DFT results

[PBEsol] BaPbZr₂O₆ in Pmm2: calculated smallest direct gap = 3.434 eV
[rev-vdW-DF2] orthorhombic GeS, +2% axial strain in the [010] direction: calculated smallest direct gap = 1.290 eV; vs lab value: unstrained GeS (Pnma): smallest direct gap = 1.6 eV (single crystal, room-temperature absorption)
[AM05] YTaO4 in P-4m2, on the lattice of InTaO4: calculated smallest direct gap = 2.922 eV; vs lab value: unstrained YTaO4 (C2/c): optical gap = 5.0 eV (single crystal, absorption edge from Tauc plots of polarized transmittance)
[HSE06@PBE] Ag4SeTe in Pc, at 0.5 GPa: calculated smallest direct gap = 0.509 eV
[HSE06@PBE] PbCl2-type BaBr₂: calculated smallest direct gap = 5.545 eV
[PBE] WZ AlAs: calculated smallest direct gap = 1.838 eV; vs lab value: AlAs (F-43m): smallest direct gap = 3.13 eV
[GW (G0W0 from PBE)] ordered Ge₀.₅Si₀.₅C in P3m1: calculated smallest direct gap = 3.961 eV
[GFN1-xTB (tight binding)] ordered Ge₀.₁₂₅Si₀.₈₇₅ in R3m, +1.5% axial strain in the [0001] direction: calculated smallest direct gap = 0.975 eV
[HSE06] SnGeSi₂O₈ in Imm2, -2% (010) biaxial strain: calculated smallest direct gap = 5.213 eV
[HSE06] chalcopyrite CuAlSe₂, +1.5% (001) biaxial strain: calculated smallest direct gap = 2.195 eV; vs lab value: unstrained CuAlSe2 (I-42d): band gap = 2.6 eV
[B3LYP] Al4PAs2Sb in R3m, +1% uniaxial strain along [0001], other dimensions held: calculated smallest direct gap = 1.909 eV
[PBE0@PBE] GeSn₃S₅Se₃ in Pm, +1.6% (001) biaxial strain: calculated smallest direct gap = 1.819 eV
[GW (G0W0 from PBE)] TaVO₅ in Pm, with the lattice vectors of TaNbO₅: calculated smallest direct gap = 1.904 eV
[HSE06] ordered Cs₀.₂₅K₀.₇₅Cl in Pm3̄m: calculated smallest direct gap = 5.815 eV
[HSE06] YGaAl₂N₄ in P4̄2m: calculated smallest direct gap = 3.792 eV
[rSCAN] Mg₃Zn₂Cd₃Se₈ in Pm, with the lattice vectors of Mg₃Zn₂Cd₃S₈: calculated smallest direct gap = 1.628 eV
[GW (G0W0 from PBE)] CuAu-ordered In₀.₅Ga₀.₅P in P4̄m2, -1% (001) biaxial strain: calculated smallest direct gap = 1.395 eV; vs lab value: unstrained In0.5Ga0.5P (alloy, F-43m): band gap = 1.9 eV (295 K)
[HSE06@PBE] SiO2 in I41/amd, -0.8% uniaxial strain along [100]: calculated smallest direct gap = 8.601 eV; vs lab value: unstrained SiO2 (P42/mnm): optical gap = 8.75 eV (single crystal, 290 K, optical absorption threshold)
[PBEsol] Ag₃PS₄ in I4̄2m: calculated smallest direct gap = 1.087 eV; vs lab value: Ag3PS4 (Pmn21): band gap = 2.43 eV (powder, diffuse reflectance)
[PBE0@PBE] Cd3MgZn2O6 in P31m, +1% uniaxial strain along [11-20], other dimensions held: calculated smallest direct gap = 2.463 eV
[LDA] ZrGeO₄ in Cmmm: calculated smallest direct gap = 1.277 eV
[GW (G0W0 from PBE)] HfSnO₄ in Cmmm, (100) in-plane biaxial strain of +1.6%, no out-of-plane cell relaxation: calculated smallest direct gap = 3.382 eV
[HSE06@PBE] beta-GaN, pressure: 6 GPa: calculated smallest direct gap = 3.263 eV; vs lab value: GaN (zinc-blende, F-43m) at ambient pressure: band gap = 3.27 eV (approximate value)
[GW (G0W0 from PBE)] ordered In₀.₅Al₀.₅P in P3m1: calculated smallest direct gap = 2.412 eV; vs lab value: In0.5Al0.5P (zincblende random alloy, F-43m): smallest direct gap = 2.6 eV (film, low-temperature optical absorption)